DFT results

DFT-r2SCAN predicts that CsPbBr3 (cesium lead bromide) [No. 140] (+0.8% biaxial strain in the (110) plane) has an orientationally averaged electronic relative permittivity εr,∞ of 3.992 and a long-wavelength refractive index n∞ averaged over polarisation directions of 1.998. DFT-HSE06 gives CuSn2GaO4 [No. 12] (+3% uniaxial strain along [001], other dimensions held) (remark: without LO-TO splitting) a highest Γ-point phonon frequency of 627 cm-1. mBJ gives Hg3Mg4Se7 [No. 146] a computed band gap Eg of 1.91 eV. DD-RSH-CAM gives NaYOsH6 [F-43m] (at 8 GPa) a computed direct band gap of 5.205 eV. DFT-r2SCAN predicts that EuGe2-type barium disilicide has a volume of 25.6 Å³ per atom. As measured, BaSi2 (P-3m1) has a volume of 25.20 Å³/atom (diffraction). HSE12s gives GeS2 [Fdd2] (+1.6% uniaxial strain along [010]) a computed direct band gap of 3.758 eV, a ΔE vs. the undeformed cell of 1.266 meV/atom and a σ (uniaxial, tension positive) of 0.881 GPa. PBEsol+U predicts that CoB2O4 [C2/c] (remark: not the ground state) has a computed band gap Eg of 0.56 eV. DFT-HSE06 predicts that BaSrBr2I2 [No. 74] has a computed band gap Eg of 4.69 eV.